DFT results

RuTe₂ (Pa-3) by r2SCAN -> atomic volume 22.3 Å3/atom [expt.: volume 21.75 Å³/atom (diffraction)]
GeC, sheet, +1.6% uniaxial strain along a shortest lattice vector by PBE+D3 -> E(ε) − E(0) 5.121 meV per atom, 2D uniaxial stress σ (positive in tension) 2.240 N/m
4H-SiC, +1% uniaxial strain along [0001] by PBE -> computed band-gap energy 2.16 eV [expt.: unstrained SiC (4H polytype, P63mc): band gap 3.26 eV]
Mg₂AuAg (Fm-3m), +3% biaxial strain in the (111) plane, other dimensions held by revPBE -> density of electronic states g(E) within roughly 0.2 eV on either side of the Fermi level 0.291 states/eV per atom, mean Fermi speed 12.43 10⁵ m/s, average in-plane stress (σxx + σyy)/2 (tensile > 0) 4.574 GPa
rhombohedral Ba₂BiTaO₆, +1.6% biaxial strain in the (0001) plane by PBEsol -> lattice strain perpendicular to the (0001) planes -1.493 %
Fe3PtB4 (Pm) by PBEsol (remark: doubtful: the average over energy may be far from the value at the Fermi level itself, and can even change the other way) -> density of electronic states g(E) within roughly 0.2 eV on either side of the Fermi level 0.647 states/eV per atom
zinc-blende SiSn by PBEsol -> total-energy difference E − E_R3m -8.00 meV per atom
HfTaSnS₆ (P3m1), at 3 GPa by LDA -> density of electronic states g(E) within roughly 0.2 eV on either side of the Fermi level 0.251 states/eV per atom
Pb₃STe₂ (I4/mmm), -1.6% biaxial strain in the (001) plane by r2SCAN -> cell parameter a 4.442 Å, c-axis lattice parameter 19.08 Å, density 8.019 g/cm3, average nearest-neighbor distance ⟨dNN⟩ 3.053 Å, shortest bond length from S to its first coordination sphere 2.958 Å, maximum first-shell S–neighbour separation r_max 3.141 Å
ScGa₂AlO₆ (R3) by HSE06 -> computed smallest direct gap 6.013 eV
CdCl₂ (R-3m) by LDA+SOC -> effective mass of electrons 0.34 m0
ScCu₂InO₄ (C2/m), +3.6% biaxial strain in the (100) plane by SevenNet-0 (machine-learned potential) -> E(ε) − E(0) 19.92 meV per atom, average in-plane stress (σxx + σyy)/2 (tensile > 0) 6.182 GPa